Computed values

monoclinic ordered Hg0.25Zn0.75S (space group Cm), at a pressure of 2 GPa by r2SCANh -> calculated smallest direct gap 2.302 eV
cubic TaRhPb (space group F-43m) by PBEsol0 -> calculated smallest direct gap 2.800 eV
tetragonal B2CSe (space group I-42d), fixed B2CS cell by LDA -> calculated smallest direct gap 0.526 eV
SnSi3 (space group P3m1), at 4 GPa by r2SCANh -> calculated smallest direct gap 0.926 eV
Ga4GeSb2Se (space group I-42m) by PBEsol0 -> calculated smallest direct gap 1.285 eV
hexagonal titanium disulphide (space group P63mc) by HSE06+D3(BJ) -> calculated smallest direct gap 1.054 eV
tetragonal hafnium(IV) oxide (space group P42/nmc), uniaxially strained by -1% along [110] by HSE06 -> calculated smallest direct gap 6.369 eV; vs expt.: unstrained HfO2 (monoclinic, P21/c): smallest direct gap 5.61 eV (powder, 300 K, diffuse reflectance)
triclinic ordered GaI0.5Cl0.5Br2 (space group P1) by GW (G0W0@PBE) -> calculated smallest direct gap 3.765 eV
monoclinic PbZn5S4Te2 (space group Cm), fixed HgZn5S4Te2 cell by HSE06 -> calculated smallest direct gap 2.261 eV
monoclinic SbSO3F (space group P21/m) by GW (G0W0@HSE06) -> calculated smallest direct gap 6.414 eV
rhombohedral ordered Mg0.75Zn0.25Se0.5Te0.5 (space group R3m) by HSE06 -> calculated smallest direct gap 2.230 eV
wurtzite aluminium nitride, +1% uniaxial deformation along [0001], cell otherwise fixed by WC -> calculated smallest direct gap 4.128 eV; vs expt.: unstrained AlN (wurtzite, P63mc): band gap 6.2 eV (298 K)